Crystal; Space group; Case; Theory; Remark; Result; experiment
Pb4SnSe5; I4/mmm; -; PBE; without LO-TO splitting; highest zone-center phonon 140 cm⁻¹; Pb0.8Sn0.2Se (alloy, Fm-3m): highest zone-centre phonon 49 cm⁻¹ (film, 300 K, infrared reflectance)
Ba2Sb; I4/mmm, no. 139; -; LDA; doubtful: it includes the strain energy of another functional's geometry; formation energy -1.0 eV per atom; -
KMgAs; Pmmn; Bi substituting for Mg, under -3% of biaxial strain in the (100) plane (on the ordered crystal's own axes), 1 in 8; PBE; doubtful: the moment doesn't fit the electron count, so bands are partly filled on this k-mesh; "net spin moment of the cell 0.837 μB; largest spin moment on one atom 0.120 μB"; -
MgZnO2; R-3m, no. 166; -; HSE06@PBE; -; calculated band gap 4.7 eV; MgZnO2 (alloy, P63mc): band gap 4.5 eV (film)
Lu4Se3S; Pm-3m, no. 221; -; PET-OMAD-S (machine-learned potential); -; "shear modulus (Hill average) 16.86 GPa; Young's modulus (Hill average) 47.48 GPa; highest zone-centre vibration of the computed cell 223.4 cm⁻¹; energy of mixing from LuS and LuSe in the Fm-3m structure 16.52 meV/atom"; -
6H-barium titanate; -; V_Ti^{0} (site 2 of 2), periodic cell with 30 atoms; PBE; doubtful; "net spin moment of the cell 3.999 μB; largest spin moment on one atom 0.313 μB"; -
TaCo3; -; (0001) film, about 10 Å thick, with Al for the outermost Co; PBEsol; -; work function 4.3 eV; -
Bi2ScAlO6; I4/m, no. 87; -; SevenNet-0 (machine-learned potential); -; volume 12 Å³ per atom; -
Mn2Sb; P4/nmm; (100) surface, 9.7 Å film; PBEsol; not the ground state; magnetic moment 1.6 μB per atom; -
(11-20)-oriented BiPd surface; P63/mmc, no. 194; thickness t = 8.5 Å; PBEsol; -; work function 4.4 eV; -
Li3PS4 (lithium thiophosphate); I-42m, no. 121; (100)-oriented surface, thickness t = 8.4 Å; HSE06@PBE; -; electron affinity 3.4 eV; -
CsRbSnF6; P3m1, no. 156; -; PET-MAD-S 1.6+D3(BJ) (machine-learned potential); -; "elastic constant C44 16.53 GPa; Poisson's ratio (Hill average) 0.278; longitudinal speed of sound in a polycrystal 3.244 km/s; transverse speed of sound in a polycrystal 1.799 km/s; elastic Debye temperature 228.9 K"; -